Computed values

cubic BaZrO3, -0.8% (110) biaxial strain / DFT-PBE / volume: 15 A^3/atom [observed: unstrained BaZrO3 (Pm-3m): volume = 14.73 Å³/atom (diffraction)]
ordered In0.5Ga0.5Se0.5Te0.5 (No. 46), +0.75% (001) biaxial strain / DFT (r2SCAN) / volume: 29 A^3/atom
CoCu (No. 166) / WC / volume: 11 A^3/atom
ordered MoS0.25Se1.75 (No. 6), -0.75% (001) biaxial strain / GFN1-xTB (tight binding) (remark: doubtful: it relaxed to a cell whose proportions differ from the given one's by over 8%) / volume: 20 A^3/atom
NbSi (Cmmm) / DFT-PBEsol / volume: 15 A^3/atom
Al12P6As3BiSb2 (No. 1) / PET-OMat-S+D3(BJ) (machine-learned potential) / volume: 23 A^3/atom
Sb2FeAlO6 (No. 12) / MACE-MPA-0 (machine-learned potential) / volume: 12 A^3/atom
Ca3In2Sb4 (Pnnm) / DFT-PBEsol / volume: 30 A^3/atom
atokite (Pd3Sn) / DFT-PBEsol / volume: 16 A^3/atom [observed: volume = 15.71 Å³/atom (diffraction)]
YSc2BN4 (No. 8), at 6 GPa / MACE-MPA-0 (machine-learned potential) / volume: 12 A^3/atom
TiTaCo6 (P4/mmm) / MACE-MPA-0 (machine-learned potential) / volume: 12 A^3/atom
CrB-type YSi (No. 63) / PET-MAD-S 1.6 (machine-learned potential) / volume: 22 A^3/atom
C15 LaNi2 (No. 227), -1% (110) biaxial strain / DFT-PBE / volume: 17 A^3/atom [observed: unstrained LaNi2 (Fd-3m): volume = 16.56 Å³/atom (diffraction)]
SrMgHfZrO6 (No. 25) / PET-MAD-S 1.6 (machine-learned potential) / volume: 14 A^3/atom
ordered Ge0.25Si0.75O2 (No. 47) / rigid-ion Morse (force field) / volume: 9 A^3/atom
NbN (No. 186) / AM05 / volume: 13 A^3/atom [observed: NbN (Fm-3m): volume = 10.50 Å³/atom (diffraction)]
MgCd2SeTe2 (No. 156) / BLYP / volume: 35 A^3/atom
TaSbO5 (No. 107) / DFT-PBEsol / volume: 19 A^3/atom
AgNaO (No. 129) / DFT-PBEsol / volume: 15 A^3/atom [observed: AgNaO (I-4m2): volume = 17.37 Å³/atom (diffraction)]
CaCdHg6S8 (No. 111), at 2 GPa / DFT-PBEsol / volume: 25 A^3/atom
cubic GeTe / MACE-MPA-0 (machine-learned potential) / volume: 27 A^3/atom [observed: volume = 27.16 Å³/atom (diffraction)]
Li4TiCO6 (No. 5), -3% (001) biaxial strain / MACE-MPA-0 (machine-learned potential) / volume: 10 A^3/atom
ordered Cd0.6Hg0.2Mg0.1Zn0.1Te (No. 6), +2% (001) biaxial strain / DFT-PBE / volume: 36 A^3/atom
ordered Si0.5Ge0.375Sn0.125 (No. 156) / optB88-vdW / volume: 24 A^3/atom